[PBE] Co10B4CTe (#97), under biaxial strain of -3% in the (001) plane, other dimensions fixed: density of states within about 0.4 eV of the Fermi level = 0.916 states/eV per atom, spin polarisation near the Fermi level = -13.24 %, largest spin moment on one atom = 0.240 μB, mean in-plane stress, positive in tension = -18.72 GPa
[PET-OMat-S (machine-learned potential)] Pb2Si3C2Ge3 (#160): volume = 20 Å³/atom
[r2SCAN+D3(BJ)] SrCa2F6 (#139), -1% biaxial strain parallel to (001): static permittivity = 7
[r2SCAN+rVV10] Cd3SeTe2 (#164), at a pressure of 1.5 GPa (remark: doubtful): density of states within about 0.2 eV of the Fermi level = 0.240 states/eV per atom
[PBEsol] As4Se4BrClI2, sheet, +2.25% uniaxial strain along a shortest lattice vector: theoretical smallest direct gap = 1.306 eV
[PBE] SrFe2ZrO6 (#123): volume = 11 Å³/atom
[PBEsol] Mn6ZnGaC2 (#123): density of states within about 0.2 eV of the Fermi level = 0.844 states/eV per atom, spin polarisation near the Fermi level = -41.83 %, largest spin moment on one atom = 2.276 μB
[LDA] TiTaAg2 (#10): density of states within about 0.2 eV of the Fermi level = 0.731 states/eV per atom, mean Fermi velocity = 4.268 10⁵ m/s
[r²SCAN] WMo2VS8 (#187): net moment = 0.1 μB/atom
[LDA] TaSi (#194): lowest optical phonon at the zone centre (negative if imaginary) = 64.35 cm⁻¹
[GFN1-xTB (tight binding)] WMoSe4 (#164), +1.5% biaxial strain parallel to (0001): theoretical smallest direct gap = 1.092 eV; vs measured: unstrained WMoSe4 (alloy, P63/mmc): smallest direct gap 1.6 eV (80 K, reflectance)
[PBEsol] Na2Sb2TeSe3 (#6), under biaxial strain of -3% in the (001) plane, other dimensions fixed (remark: doubtful): static permittivity = 42
[PBE] ZrNbCl6 (#225) (remark: without LO-TO splitting): top optical phonon = 380 cm-1
[PBEsol] YZrNi4 (#216), at a pressure of 15 GPa: volume = 13 Å³/atom
[PW91] HfMoN2 (#187) (remark: doubtful: it includes the strain energy of another functional's geometry): energy of formation = -0.9 eV/atom
[LDA] Ni2In3 (P-3m1), -1% biaxial strain in the (0001) plane: volume = 17 Å³/atom; vs measured: unstrained Ni2In3 (P-3m1): volume 17.65 Å³/atom (diffraction)